Computed values

Formula & Space group & System & Functional & Remark & Result & lab value \\
\hline
monoclinic CuF2 & - & - & BLYP & - & lattice constant a 3.521 Å; b 4.665 Å; lattice parameter c 5.391 Å; beta 118.89 deg & a = 3.294, b = 4.568, c = 5.358 Å (4.2 K, neutron powder diffraction, on the paper's own axes) \\
SiI4 & Pa-3, no. 205 & - & LDA & - & lattice constant a 11.453 Å & a = 11.99 Å (cubic, X-ray diffraction) \\
Sb5O7I & P21/c, no. 14 & geometry optimized at the r²SCAN+rVV10 level & an optimally tuned hybrid with spin-orbit coupling & - & calculated E_gap 4.25 eV & optical gap 3.3 eV (2MC, single crystal, 298 K, optical absorption edge) \\
NbS2Cl2 & C2/m & - & PBE & it relaxed far from the starting structure & mean atomic volume 26.9 Å³ per atom & volume 21.90 Å³/atom (diffraction) \\
cubic KZnF3 & - & - & BLYP & - & G (polycrystalline average) 31.0 GPa; aggregate Young's modulus 80.5 GPa; ν (polycrystalline) 0.298; second-order elastic constant C11 108 GPa; second-order elastic constant C12 46.0 GPa; second-order elastic constant C13 46.0 GPa & shear modulus 39.2 GPa (Voigt average of measured elastic constants), Poisson's ratio 0.289 (cubic perovskite, 295 K, Hill average of measured single-crystal elastic constants, ultrasonic pulse), C11 134.5 GPa, C12 52.7 GPa \\
NiCr2O4 & Fd-3m, no. 227 & - & PBE0 & - & lattice constant a 8.311 Å & a = 8.316 Å (spinel, polycrystal, 298 K, x-ray diffraction) \\
RbFeMo2O8 & P-3m1, no. 164 & - & PBEsol & - & calculated minimum direct energy gap 1.05 eV & - \\
EuRu4Sb12 & Im-3, no. 204 & - & HSEsol & - & local spin moment on Eu 6.96 Bohr magnetons & - \\
tetragonal Na3SbS4 & P-421c, no. 114 & - & r2SCANh & without LO-TO splitting & highest phonon wavenumber at q = 0 (without LO–TO splitting) 400 cm-1 & - \\
Na2SiO3 & Cmc21, no. 36 & - & BEEF-vdW & - & enthalpy of formation -2.39 eV per atom & formation enthalpy -360 kcal/mol (298 K) \\
c-BN & - & - & r2SCAN & - & static k value 7.0 & static permittivity 7.1 (zincblende) \\
full-Heusler Co2FeSi & - & - & vdW-DF3-opt2 & - & local spin moment on Co 1.33 Bohr magnetons; local spin moment on Fe 2.72 Bohr magnetons & ordered moment 1.2 μB (L2_1 full Heusler, for Co, 300 K, XMCD at L2), ordered moment 2.6 μB (L2_1 full Heusler, for Fe, 300 K, XMCD at L2) \\
C15 NbCo2 & Fd-3m & - & MS2 & - & mean atomic volume 12.9 Å³ per atom & volume 12.95 Å³/atom (diffraction) \\
rhombohedral Bi & R-3m & - & LAK & - & lattice constant a 4.620 Å; lattice parameter c 13.785 Å & a = 4.55 Å (hexagonal axes) \\
double perovskite Cs2NaFeCl6 & - & - & r2SCAN & - & mean atomic volume 27.7 Å³ per atom & volume 27.64 Å³/atom (300 K, diffraction) \\
magnesite (MgCO3) & R-3c & - & revPBE & - & second-order elastic constant C33 131 GPa; second-order elastic constant C44 43.4 GPa; second-order elastic constant C66 76.1 GPa & C33 156 GPa (magnesite, 298 K), C44 54.8 GPa (ultrasonic), C66 93 GPa (Brillouin scattering) \\
TiBe12 & I4/mmm & - & revPBE & - & magnetic moment per atom 0.00 μ_B/atom & - \\
Heusler Ni2NbGa & Fm-3m & - & revPBE+D3 & - & enthalpy of formation -0.39 eV per atom & - \\
α-MnS & Fm-3m, no. 225 & - & SCAN & - & enthalpy of formation -0.99 eV per atom & formation enthalpy -204.2 kJ/mol (298 K) \\
Cu3Au-type PtCu3 & - & - & BEEF-vdW & - & mean atomic volume 13.3 Å³ per atom & - \\
AuCl3 & P21/c, no. 14 & - & LAK & - & lattice constant a 6.491 Å; b 11.024 Å; lattice parameter c 6.635 Å; beta 114.82 deg & a = 6.57, b = 11.04, c = 6.44 Å (X-ray cell quoted from Acta Cryst. 11, on the paper's own axes) \\
Na2W2O7 & Cmce, no. 64 & - & B3LYP & - & calculated E_gap 5.74 eV & - \\
Zr2InC MAX phase & - & - & RPBE & - & mean atomic volume 18.9 Å³ per atom & - \\
TlPbI3 & Cmcm, no. 63 & - & LAK & - & enthalpy of formation -0.81 eV per atom & - \\